Calculated properties

According to LDA, IrCuAl₂ [P4/mmm] (-1% biaxial strain parallel to (100)) has a DOS near EF (about ±0.2 eV) of 0.290 states/eV per atom. At the PBE level, cubic K₂SnBr₆ [Fm3̄m] shows a volume of 36 Å³/atom. At the LDA level, ordered Sn₀.₇₅Si₀.₂₅C [P4̄3m] (-1.6% biaxial strain parallel to (001)) (remark: without LO-TO splitting) shows a highest optical phonon frequency at Γ of 724 cm⁻¹. According to LDA, ordered Ge₀.₅Si₂.₅C [Pmm2] (under biaxial strain of +1% in the (001) plane, other dimensions fixed) has a computed VBM–CBM gap of 0.0 eV. At the PBEsol level, B2 IrAl (remark: doubtful) shows a DOS near EF (about ±0.2 eV) of 0.268 states/eV per atom. At the PBEsol level, TiO2 [P3221] (on the lattice of GeO2) shows a lowest optical-branch frequency at the BZ center (negative for an imaginary mode) of 112.6 cm⁻¹, a mean high-frequency relative permittivity of 4.479, a long-wavelength refractive index n∞ averaged over polarisation directions of 2.116 and a ne − no of 0.098. Measurements on unstrained TiO2 (anatase, I41/amd) find a refractive index of 2.5. Measurements on unstrained TiO2 (rutile, P42/mnm) find an electronic permittivity of 7 (single crystal, direction not clearly stated) and a size of the birefringence of 0.275 (at 589 nm). At the LAK level, Co₃Pt₂Ni₃ [Pm] shows a DOS near EF (about ±0.2 eV) of 0.802 states/eV per atom, a spin polarisation near the Fermi level of -65.70 % and a largest local spin magnetic moment μ_spin of 2.087 Bohr magnetons. At the HSE06@PBE level, KO₃Cl [R3m] (with the lattice vectors of KO₃Br) shows a computed VBM–CBM gap of 6.9 eV. Experiment gives unstrained KO3Cl (P21/m) a band gap of 8.0 eV (reflection and photoemission yield spectra). According to PBEsol+D3(BJ), HgZnSSe [P3m1] has a computed VBM–CBM gap of 0.0 eV. At the MS2 level, TiWN2 [P-6m2] (P-6m2 order with 8% unlike pairs) shows a computed VBM–CBM gap of 0.0 eV. According to LDA+U+SOC, half-Heusler TiCoSb (pressure: 6 GPa) has an electron effective mass of 1.65 m₀. At the r2SCAN level, Cs2YAsSe [P-6m2] (remark: doubtful) shows a directionally averaged hole effective mass (harmonic mean) of 1.292 m₀. At the PBEsol level, SbFeO3 [R3c] (+1% biaxial strain in the (0001) plane, other dimensions held) shows an avg. NN distance rNN of 1.954 Å, a shortest Fe nearest-neighbour distance of 1.923 Å and a maximum distance from Fe to its first-shell neighbors of 2.160 Å. According to PBEsol+U, rutile-type ZrO₂ has a volume of 13 Å³/atom. As measured, ZrO2 (P21/c) has a volume of 11.74 Å³/atom (diffraction). At the PBE level, LiMnPO4 [Pnma] (remark: not the ground state) shows a largest local spin magnetic moment μ_spin of 5.059 Bohr magnetons. In the lab, LiMnPO4 (Pnma) shows an ordered moment of 5.2 μB (olivine, for Mn, neutron diffraction). According to LDA, Mg₂CdZn₂O₅ [R3m] (uniaxial strain ε = +1% along [112̄0]) has a computed smallest direct gap of 0.637 eV.